* CuGaOSe (No. 160), at 6 GPa: revPBE DOS within ~0.2 eV of EF 0.370 states/eV per atom, average vF 3.062 10⁵ m/s
* Cd2HgS2Se (No. 156), +0.8% biaxial strain in the (0001) plane: PET-OMAD-S (machine-learned potential) (remark: without LO-TO splitting) highest phonon wavenumber at q = 0 (without LO–TO splitting) 277 cm^-1
* MgCd2ZnTe4 (Cm), +3% shear strain between [100] and [010]: MACE-MPA-0+D3(BJ) (machine-learned potential) elastic strain energy 0.769 meV per atom, τ 0.252 GPa
* ordered Mg0.25Zn0.75S (No. 156), -3.6% uniaxial strain along [0001]: GGA-PBEsol theoretical smallest valence-to-conduction band gap at the same k-point 2.265 eV [lab value: Mg0.25Zn0.75S (alloy, P63mc): band gap = 3.95 eV (film, 300 K, optical transmission)]
* ScInN2 (C2): SevenNet-0 (machine-learned potential) G_Hill 83.70 GPa, Young's modulus (Voigt–Reuss–Hill average) 216.2 GPa, highest Gamma-point phonon wavenumber of the calculated cell 557.3 cm^-1, energy relative to the ordered C2/m structure 1.325 meV per atom
* YScSi2O7 (No. 5), +1.2% biaxial strain in the (001) plane: r²SCAN cell parameter a 6.797 Å, b 8.783 Å, c-axis lattice parameter 4.631 Å, volumetric mass density 3.710 g/cc, average nearest-neighbor distance ⟨dNN⟩ 1.728 Å, smallest first-neighbour distance of scandium 2.124 Å
* ZrHg3 (No. 221): GGA-PBE DOS within ~0.2 eV of EF 0.871 states/eV per atom, average vF 3.745 10⁵ m/s
* scheelite strontium tungstate (No. 88): PET-OMAD-S (machine-learned potential) (remark: without LO-TO splitting) highest phonon wavenumber at q = 0 (without LO–TO splitting) 905 cm^-1 [lab value: highest zone-centre phonon = 921 cm⁻¹ (room-temperature Raman scattering)]
* FeCoO2 (No. 156), +1.5% uniaxial strain along [0001]: vdW-DF-C09 DOS within ~0.4 eV of EF 1.088 states/eV per atom, DOS spin polarization near EF -68.56 %, largest single-site spin moment (m_max) 3.626 μ_B
* ordered GaP0.75As0.25 (No. 38), +2.25% uniaxial strain along [100], other dimensions held: LDA elastic strain energy 4.827 meV per atom, uniaxial stress (tension positive) 3.506 GPa
* GdGa3O6 (No. 8): GGA-PBEsol E_f -2.28 eV per atom
* Ta2NbSi6 (No. 21), -1.6% biaxial strain in the (100) plane: GGA-PBE DOS within ~0.2 eV of EF 0.351 states/eV per atom, elastic strain energy 11.64 meV per atom, mean in-plane normal stress in the tension-positive convention -7.992 GPa